BiBr3 (bismuth bromide) (C2/m, monoclinic), free-standing 2D crystal, thickness of 2 layers by PBE+D4 → VBM depth below vacuum 7.08 eV
CoCuAl (F-43m, cubic) by SCAN → density of states N(E) averaged over approximately EF ± 0.4 eV 0.910 states/eV per atom, spin polarisation near the Fermi level -55.88 %, maximum spin magnetic moment on a single atom 1.622 μB
CaF2 (Pmc21) by GGA-PBEsol → V/N 14.1 Å^3/atom; vs observed: CaF2 (Fm-3m): volume 13.59 Å³/atom (298 K, diffraction)
Be4ReGa (F-43m), Cd substituting for Ga, 1 in 4 by r²SCAN → density of states N(E) averaged over approximately EF ± 0.4 eV 0.439 states/eV per atom
YScInN3 (Imm2, orthorhombic) by r2SCAN+D3(BJ)-ATM → calculated band gap Eg 1.60 eV
CsBaI3 (Pnma, orthorhombic) by DFT-LDA (remark: doubtful: a label or description may not fit the structure that was computed) → calculated band gap Eg 3.52 eV
C40 vanadium disilicide(0001) surface (P6422, hexagonal), d_slab = 8.4 Å by GGA-PBEsol → surface energy 2.36 J/m²
HfTi3O8 (Cmmm, orthorhombic), neutral Hf on the Ti site (site 1 of 2), supercell size: 24 atoms, reference: pure elements by WC (remark: doubtful: it includes the strain energy of another functional's geometry) → E_f -1.16 eV
ScV3NiN5 (Amm2) by GGA-PBEsol (remark: doubtful: the cell and its end members may not have kept one structure) → mixing enthalpy with respect to P4/mmm ScV4N5 and P4/mmm ScNi4N5 -47.23 meV/atom
PtCu2(100) surface (C2/m, monoclinic), d_slab = 15.8 Å by PET-MAD-S 1.6 (machine-learned potential) → surface energy 2.03 J/m²
rhombohedral tungsten disulfide, free-standing 2D crystal, thickness of 2 layers by r²SCAN → calculated smallest valence-to-conduction band gap at the same k-point 1.971 eV; vs observed: bulk WS2 (3R, R3m): smallest direct gap 2.06 eV (77 K, A exciton transition energy, exciton binding not added)
Pt2Ni2GeSi (P3m1, trigonal) by GGA-PBEsol → E_form -0.45 eV atom⁻¹